We ran TPSS on TaVO5 in #107 and found that its calculated band gap is 0.22 eV.
When HfMoN2 in #187 is calculated with DFT (PBE), the density is 11.55 g/cm³, the mean distance to the nearest neighbour is 2.203 Å, the lattice constant a is 3.005 Å, the lattice constant c is 5.561 Å and the mean distance from the Mo site to its 6 nearest neighbours is 2.182 Å.
When cubic lead(II) titanate is calculated with RPBE, the hole mass (harmonic mean over directions) is 0.466 m_e.
When Cd2SeTe in P3m1 is calculated with PET-OMat-S (machine-learned potential), the volume is 33.0 Å³ per atom.
When Sn2GeSe6 in #162 (at 4.5 GPa) is calculated with PBE+D3(BJ) (remark: without LO-TO splitting), the top optical phonon is 251 cm⁻¹.
When MgAl3 in Cmmm is calculated with DFT (PBE) (remark: doubtful: the k-mesh, or the interpolation on it, may be too coarse), the density of states within about 0.2 eV of the Fermi level is 0.336 states/eV per atom and the mean Fermi velocity is 10.44 10⁵ m/s.
When WMn in #166 is calculated with DFT (PBEsol) (remark: not the ground state; doubtful: it includes the strain energy of another functional's geometry), the energy of formation is 0.39 eV per atom.
We ran DFT (PBE) on BaSrRu2O6 in #44 (+1.6% biaxial strain in the (001) plane) and found that its longest distance from Ru to its first shell of neighbours is 2.052 Å and its strain normal to the (001) plane is -1.305 %.
We ran SevenNet-0 (machine-learned potential) on MgZnSbI in #156 (remark: doubtful: it relaxed to a cell whose proportions differ from the given one's by over 8%) and found that its bulk modulus is 33 GPa.
Experiment gives unstrained SnSe2 (1T layered hexagonal (trigonal), P-3m1) a band gap of 1.0 eV (optical absorption). We ran PBE0 on 1T-stannic selenide (+1.2% biaxial strain in the (0001) plane) and found that its calculated band gap is 1.46 eV.
When FeCu in #123 is calculated with WC, the volume is 11.4 Å³ per atom.
When SiGe in #12 (-1.5% biaxial strain in the (100) plane) is calculated with DFT (PBE), the hole mass (harmonic mean over directions) is 0.142 m_e, the energy relative to the unstrained cell is 5.613 meV/atom and the mean in-plane stress, positive in tension is -2.730 GPa.